DFT results

PBEsol gives Yb2GdIn3 (P-3m1, no. 164) a V/N of 26 Å³ per atom.
PBEsol gives BaZnAl3 (I-4m2, no. 119) a V/N of 22 Å³ per atom.
MACE-MPA-0 (machine-learned potential) gives Fe3Co2Ni5 (P2/m, no. 10) a V/N of 11 Å³ per atom.
SevenNet-l3i5 (machine-learned potential) predicts that Zr2Ir2AlGa3 (Cm, no. 8) has a V/N of 17 Å³ per atom.
r²SCAN gives Y3Rh2Au3 (P-62m, no. 189) a V/N of 21 Å³ per atom.
EAM (force field) predicts that Pt2NiAg (R-3m, no. 166) has a V/N of 14 Å³ per atom.
MACE-MPA-0 (machine-learned potential) predicts that Sr2AgAu5Ga8 (I4mm, no. 107) has a V/N of 22 Å³ per atom.
r²SCAN+D3(BJ)-ATM gives TaNbAgS4 (P3m1, no. 156) a V/N of 19 Å³ per atom.
PBEsol gives Ba4SrAu (P21/m, no. 11) a V/N of 50 Å³ per atom.
r²SCAN+rVV10 predicts that Cr2AsPS8 (Cm, no. 8) has a V/N of 21 Å³ per atom.
r²SCAN predicts that Cu2GeSSe2 (Cmc21, no. 36) has a V/N of 20 Å³ per atom.
r²SCAN+rVV10 gives Bi2SSe2 (Pnma, no. 62) a V/N of 27 Å³ per atom.
PET-OMAD-S (machine-learned potential) gives La6C2N (C2/m, no. 12) a V/N of 26 Å³ per atom.
PBEsol gives ordered AlSb0.5As0.5 (Cmmm, no. 65) a V/N of 27 Å³ per atom.
r²SCAN+SOC predicts that CaIrSn3 (I4mm, no. 107) has a V/N of 25 Å³ per atom.
PET-OMAD-S (machine-learned potential) predicts that Nb5Pd4Au (P4/mmm, no. 123) has a V/N of 16 Å³ per atom.
PBEsol predicts that TiVInC (P63mc, no. 186) has a V/N of 14 Å³ per atom.
r²SCAN predicts that BaCa2MgSn2O8 (P-3, no. 147) has a V/N of 15 Å³ per atom.
PBEsol gives Rh2NiInB (P4/mmm, no. 123) a V/N of 13 Å³ per atom.
PET-OMat-S (machine-learned potential) predicts that MnFe4Ni5 (P4/m, no. 83) has a V/N of 11 Å³ per atom.
PET-OMat-S (machine-learned potential) predicts that Ni3PtSi4 (Pm, no. 6) has a V/N of 13 Å³ per atom.
r²SCAN gives NaLiMnIBr3 (P1, no. 1) a V/N of 33 Å³ per atom.
PBEsol gives NbWMo (I4mm, no. 107) a V/N of 16 Å³ per atom.
EAM (force field) predicts that Ta3TiCo12 (Immm) has a V/N of 12 Å³ per atom.
optB88-vdW gives CaMgNbN3 (C2, no. 5) a V/N of 14 Å³ per atom.
r²SCAN predicts that Mg5STe4 (Imm2) has a V/N of 31 Å³ per atom.
PBEsol predicts that ZrPtAl (P-62m, no. 189) has a V/N of 17 Å³ per atom.
PET-MAD-S 1.6 (machine-learned potential) gives LiLuS2 (R-3m, no. 166) a V/N of 19 Å³ per atom.
SevenNet-l3i5+D3(BJ) (machine-learned potential) predicts that Na2ZrTeO6 (R-3) has a V/N of 12 Å³ per atom.
SevenNet-0 (machine-learned potential) gives Cu2SnS3 (Cc) a V/N of 20 Å³ per atom. As measured, it has a volume of 20.06 Å³/atom (293 K, diffraction).
r²SCAN predicts that Hf2ZrRu3Ge2Si (Amm2, no. 38) has a V/N of 16 Å³ per atom.
r²SCAN+D3(BJ) predicts that HfZrSnSe6 (R3, no. 146) has a V/N of 26 Å³ per atom.